DFT results

LDA predicts that MnFeCoNi5 (space group Amm2) has a net magnetic moment of 1.25 μB/atom.
rVV10 gives C3H5F5NNb (space group Pna21) a volume of 12.8 Å³/atom.
HSE06+D3 gives In3GaTeSe3 (space group R3m) (uniaxial strain ∥ [11-20]: -2.4%) a calculated smallest direct gap of 0.817 eV, an energy relative to the unstrained cell of 3.570 meV/atom and a uniaxial stress, positive in tension of -2.127 GPa.
r2SCAN+D3(BJ) predicts that CdAsI (space group P21/m) (-1.5% biaxial strain in the (001) plane) has a density of states within about 0.2 eV of the Fermi level of 0.167 states/eV per atom, an energy relative to the unstrained cell of 2.207 meV/atom and a mean in-plane stress, positive in tension of -0.722 GPa.
r2SCAN predicts that RbInI4O12 (space group C2) (+1% biaxial strain in the (001) plane) has a longest distance from O to its first shell of neighbours of 2.131 Å and a strain normal to the (001) plane of -0.643 %.
PBEsol gives NbS (space group P4/nmm) a density of states within about 0.2 eV of the Fermi level of 0.714 states/eV per atom.
In the lab, unstrained PdTa2Se6 (C2/m) shows a band gap of 0 eV (a metal, no gap). optPBE-vdW gives PdTa2Se6 (space group C2/m) (on the lattice of PdV2Se6) a calculated band gap of 0.00 eV.
r2SCAN gives Co7Ge (space group Fm-3m) a volume of 11.2 Å³/atom.
MACE-MPA-0 (machine-learned potential) gives Ir3B2 (space group Imma) (uniaxial strain ∥ [001]: -1.5%) a volume of 11.8 Å³/atom.
SevenNet-l3i5+D3(BJ) (machine-learned potential) gives Cs2PdS2 (space group Immm) a formation energy of -0.97 eV/atom.
HSE06 predicts that Al5Sb3Se3 (space group Pmm2) has a calculated smallest direct gap of 1.443 eV and a hole mass (harmonic mean over directions) of 0.282 m_e.
PBEsol gives NaHCl2 (space group Pnnm) (+3% uniaxial strain along [010]) a mean electron effective mass of 0.42 m_e.
rVV10 predicts that CS2 (space group P42/mnm) has a volume of 25.5 Å³/atom.
PBEsol gives Pu3Sn (space group P4mm) a lattice constant a of 4.533 Å, a lattice constant c of 4.573 Å, a density of 15.04 g/cm³, a mean distance to the nearest neighbour of 3.166 Å, a shortest distance from Pu to its first shell of neighbours of 3.154 Å and a longest distance from Pu to its first shell of neighbours of 3.286 Å.
HSE06 gives Pd5CdSb (space group P4/mmm) a density of states within about 0.2 eV of the Fermi level of 0.233 states/eV per atom.
AM05 gives Ru4RhNi (space group P3m1) (remark: doubtful: it includes the strain energy of another functional's geometry) a formation energy of 0.07 eV/atom.
PBEsol gives Mn2PdNi6 (space group C2/m) a volume of 11.3 Å³/atom.
r2SCAN gives D03 Cu3Al (+0.75% equibiaxial strain in (110)) a volume of 12.2 Å³/atom.
PET-OMAD-S (machine-learned potential) predicts that Mo2GaC (space group R3m) has a shear modulus (Hill average) of 86.39 GPa, a Young's modulus (Hill average) of 223.3 GPa, an elastic constant C11 of 257.1 GPa, an elastic constant C12 of 94.41 GPa, an elastic constant C13 of 164.1 GPa and an elastic constant C33 of 294.0 GPa.
r2SCAN+rVV10 gives Y2Zn2Tl (space group P4/mbm) a volume of 22.5 Å³/atom.
r2SCAN gives KVSe2 (space group P63/mmc) a density of 4.789 g/cm³, a mean distance to the nearest neighbour of 2.706 Å, a lattice constant a of 3.525 Å, a lattice constant c of 15.98 Å and a mean distance from the V site to its 6 nearest neighbours of 2.540 Å.
r2SCAN gives Sn3HfO8 (space group C222) a calculated band gap of 3.17 eV.
HSE06 predicts that Au4Ag4Pb (space group I4/mmm) has a density of states within about 0.2 eV of the Fermi level of 0.230 states/eV per atom.
BEEF-vdW gives SiSn (space group I-4) (+0.8% equibiaxial strain in (001)) a volume of 28.1 Å³/atom.